Calculated properties

When trigonal Ga8N4As3Sb (space group P3m1) is calculated with PET-OMAD-S (machine-learned potential), the single-crystal elastic constant C44 is 30.09 GPa, the ν_H is 0.344, the longitudinal wave speed c_L in a polycrystal is 4.636 km s⁻¹, the polycrystalline transverse sound velocity is 2.261 km s⁻¹ and the Debye temperature from elastic constants is 293.3 K.
When trigonal V2Ru (space group P-3m1) is calculated with MACE-MPA-0 (machine-learned potential), the single-crystal elastic constant C44 is 104.0 GPa, the ν_H is 0.330, the longitudinal wave speed c_L in a polycrystal is 6.700 km s⁻¹, the polycrystalline transverse sound velocity is 3.375 km s⁻¹ and the Debye temperature from elastic constants is 472.6 K.
When MgAg2GeS4 (space group I-42m) is calculated with PET-OMat-S (machine-learned potential), the single-crystal elastic constant C44 is 24.80 GPa, the ν_H is 0.355, the longitudinal wave speed c_L in a polycrystal is 4.451 km s⁻¹, the polycrystalline transverse sound velocity is 2.109 km s⁻¹ and the Debye temperature from elastic constants is 248.8 K.
When trigonal LiAcFeH6 (space group P3m1) is calculated with PET-OMat-S (machine-learned potential), the single-crystal elastic constant C44 is 17.21 GPa, the ν_H is 0.322, the longitudinal wave speed c_L in a polycrystal is 4.124 km s⁻¹, the polycrystalline transverse sound velocity is 2.115 km s⁻¹ and the Debye temperature from elastic constants is 328.5 K.
We ran PET-OMat-S (machine-learned potential) on rhombohedral Pb5SSe3Te (space group R3m) and found that its single-crystal elastic constant C44 is 35.67 GPa, its ν_H is 0.281, its longitudinal wave speed c_L in a polycrystal is 3.048 km s⁻¹, its polycrystalline transverse sound velocity is 1.683 km s⁻¹ and its Debye temperature from elastic constants is 178.9 K.
When cubic manganese monosilicide (space group Pm-3m) is calculated with PBEsol, the single-crystal elastic constant C44 is 140.5 GPa, the ν_H is 0.290, the longitudinal wave speed c_L in a polycrystal is 7.933 km s⁻¹, the polycrystalline transverse sound velocity is 4.313 km s⁻¹ and the Debye temperature from elastic constants is 652.3 K. As measured, MnSi (B20, P213) has a Debye temperature of 660 K (from elastic constants).
When trigonal InAl5As4Bi2 (space group P3m1) (on the lattice of InAl5As4Sb2) is calculated with PET-OMAD-S (machine-learned potential), the single-crystal elastic constant C44 is 19.95 GPa, the ν_H is 0.340, the longitudinal wave speed c_L in a polycrystal is 4.155 km s⁻¹, the polycrystalline transverse sound velocity is 2.046 km s⁻¹ and the Debye temperature from elastic constants is 232.0 K.
When FeCo4Ni4 (space group I4/mmm) is calculated with EAM (force field), the single-crystal elastic constant C44 is 110.6 GPa, the ν_H is 0.325, the longitudinal wave speed c_L in a polycrystal is 5.485 km s⁻¹, the polycrystalline transverse sound velocity is 2.796 km s⁻¹ and the Debye temperature from elastic constants is 418.4 K.
We ran PET-OMat-S (machine-learned potential) on tetragonal Ba4PbBr10 (space group I4/m) and found that its single-crystal elastic constant C44 is 5.70 GPa, its ν_H is 0.344, its longitudinal wave speed c_L in a polycrystal is 2.860 km s⁻¹, its polycrystalline transverse sound velocity is 1.394 km s⁻¹ and its Debye temperature from elastic constants is 138.2 K.
We ran MACE-MPA-0 (machine-learned potential) on Ir3InB (space group R-3m) and found that its single-crystal elastic constant C44 is 49.81 GPa, its ν_H is 0.323, its longitudinal wave speed c_L in a polycrystal is 4.262 km s⁻¹, its polycrystalline transverse sound velocity is 2.180 km s⁻¹ and its Debye temperature from elastic constants is 296.5 K.
We ran EAM (force field) on tetragonal FePt2Ni (space group I4/mmm) and found that its single-crystal elastic constant C44 is 88.66 GPa, its ν_H is 0.384, its longitudinal wave speed c_L in a polycrystal is 4.134 km s⁻¹, its polycrystalline transverse sound velocity is 1.794 km s⁻¹ and its Debye temperature from elastic constants is 258.4 K.
When Ag3TlHfS4 (space group P-43m) is calculated with BLYP, the single-crystal elastic constant C44 is 4.98 GPa, the ν_H is 0.366, the longitudinal wave speed c_L in a polycrystal is 2.676 km s⁻¹, the polycrystalline transverse sound velocity is 1.229 km s⁻¹ and the Debye temperature from elastic constants is 131.7 K.
When trigonal NaCrTe2 (space group P-3m1) is calculated with PBEsol, the single-crystal elastic constant C44 is 20.52 GPa, the largest atomic spin magnetic moment is 3.026 Bohr magnetons, the ν_H is 0.260, the longitudinal wave speed c_L in a polycrystal is 3.609 km s⁻¹, the polycrystalline transverse sound velocity is 2.056 km s⁻¹ and the Debye temperature from elastic constants is 231.5 K.
We ran r²SCAN on Pd (space group Fm-3m) and found that its single-crystal elastic constant C44 is 63.75 GPa, its ν_H is 0.395, its longitudinal wave speed c_L in a polycrystal is 4.540 km s⁻¹, its polycrystalline transverse sound velocity is 1.894 km s⁻¹ and its Debye temperature from elastic constants is 258.8 K. Experimentally, it has a C44 of 71.1 GPa (single crystal), a Poisson's ratio of 0.39 (fcc, 298 K, annealed), a longitudinal speed of sound of 4.599 km/s (298 K, quasi-isotropic), a transverse speed of sound of 1900 m/s, or 1.9 km/s (fcc) and a Debye temperature of 274 K (compiled low-temperature limit).
When Mg2TaSe3 (space group P-3m1) is calculated with SevenNet-0 (machine-learned potential), the single-crystal elastic constant C44 is 41.46 GPa, the ν_H is 0.361, the longitudinal wave speed c_L in a polycrystal is 4.679 km s⁻¹, the polycrystalline transverse sound velocity is 2.183 km s⁻¹ and the Debye temperature from elastic constants is 273.6 K.
When rhombohedral Mg2AlTaO6 (space group R3) (on the lattice of Mg2ScTaO6) is calculated with MACE-MPA-0 (machine-learned potential), the single-crystal elastic constant C44 is 28.37 GPa, the ν_H is 0.353, the longitudinal wave speed c_L in a polycrystal is 5.219 km s⁻¹, the polycrystalline transverse sound velocity is 2.487 km s⁻¹ and the Debye temperature from elastic constants is 370.6 K.